First-principles data

We ran DFT (PBEsol) on Cs$_4$MnAs$_2$Cl$_{12}$ (space group R$\bar{3}$m) (-0.75% [1$\bar{1}$00] uniaxial strain) and found that its mean atomic volume is 28.4 Å³ per atom.
We ran DFT (PBEsol) on SmMn$_2$Si$_2$ (space group I4/mmm) and found that its mean atomic volume is 15.7 Å³ per atom.
When CdGeS$_2$ (space group I4/mcm) is calculated with PET-MAD-S 1.6 (machine-learned potential) (remark: doubtful: it relaxed to a cell whose proportions differ from the given one's by over 8%), the mean atomic volume is 29.6 Å³ per atom.
We ran SevenNet-l3i5 (machine-learned potential) on HfSnGe$_2$O$_8$ (space group Cmm2) (-1.2% equibiaxial strain in (010)) and found that its mean atomic volume is 11.0 Å³ per atom.
When Cu$_2$CdSnO$_4$ (space group I4mm) (pressurized to 15 GPa) is calculated with r2SCAN+D3(BJ), the mean atomic volume is 10.9 Å³ per atom.
We ran DFT-LDA on alpha-GeSe (-2% equibiaxial strain in (100)) and found that its mean atomic volume is 20.9 Å³ per atom. When unstrained GeSe (Pnma) is measured, the volume is 22.91 Å³/atom (diffraction).
When RhCo (space group R-3m) is calculated with MACE-MPA-0 (machine-learned potential), the mean atomic volume is 13.0 Å³ per atom.
We ran PET-OMat-S (machine-learned potential) on hexagonal Rb$_3$Sb (space group P6$_3$/mmc) and found that its mean atomic volume is 51.1 Å³ per atom.
When MgZn$_2$S$_3$ (space group Cm) (Cm site ordering) is calculated with DFT-LDA, the mean atomic volume is 19.7 Å³ per atom.
When ilmenite-type MgGeO$_3$ is calculated with PET-OMat-S (machine-learned potential), the mean atomic volume is 10.1 Å³ per atom. When it is measured, the volume is 9.67 Å³/atom (diffraction).
When Sc$_2$S$_2$Se (space group I$\bar{4}$m2) (pressurized to 6 GPa) is calculated with PW91, the mean atomic volume is 22.5 Å³ per atom.
We ran DFT (PBEsol) on Hg$_3$Bi$_2$ (space group P$\bar{3}$m1) and found that its mean atomic volume is 29.2 Å³ per atom.
We ran DFT (PBE) on LuIn2Si (space group P4/mmm) and found that its mean atomic volume is 22.0 Å³ per atom.
We ran DFT (PBE) on Ba$_2$ZrTiO$_6$ (space group P4mm) and found that its mean atomic volume is 14.2 Å³ per atom.
When TaNiAl$_2$ (space group I4/mmm) (pressurized to 4.5 GPa) is calculated with PET-OMAD-S (machine-learned potential) (remark: doubtful: it relaxed to a cell whose proportions differ from the given one's by over 8%), the mean atomic volume is 14.2 Å³ per atom.
When SrRuO$_3$ (space group Imma) is calculated with MACE-MPA-0 (machine-learned potential), the mean atomic volume is 12.6 Å³ per atom. In the lab, SrRuO3 (Pnma) shows a volume of 12.08 Å³/atom (diffraction).